Simulation summary

Task: estimate the DFT (PBE) result for As$_{\mathrm{P}}$ (next to 2 Mo and 4 W) in orthorhombic TaWMo$_{2}$P$_{4}$ (Pmm2) (ε$_{biaxial}$ = -0.8%, strain plane (001) in the ordered-cell basis, As doping level 12.5%).
Answer: lattice constant a 3.201 Å, lattice constant b 3.234 Å, lattice constant c 11.54 Å, mean distance from the doped site to its 6 nearest neighbours 2.516 Å and change in volume per atom 1.115 %

Task: estimate the DFT (PBEsol) result for C$_{\mathrm{Si}}^{0}$ (site 2 of 2) in trigonal SnSi$_{2}$C$_{3}$ (P3m1) (54-atom supercell).
Answer: calculated widest gap near the Fermi level 0.607 eV and calculated gap between filled and empty levels 0.607 eV

Measurements on Ag (Fm-3m) find a volume of 16.87 Å³/atom (diffraction).
Q: What does MACE-MPA-0 (machine-learned potential) give for fcc silver?
A: The volume is 18.0 Å³/atom.

Q: What does r2SCAN meta-GGA give for monoclinic BaPd$_{2}$As$_{2}$ (P2/m)?
A: The density of states within about 0.4 eV of the Fermi level is 0.376 states/eV per atom.